1. PbPtO₂ (space group #74): r²SCAN+rVV10 mean atomic volume 15.2 Å³/atom
2. Rb3Cu8S6 (space group C2/m): DFT (r2SCAN) mean atomic volume 19.2 Å³/atom [experiment: volume = 19.62 Å³/atom (diffraction)]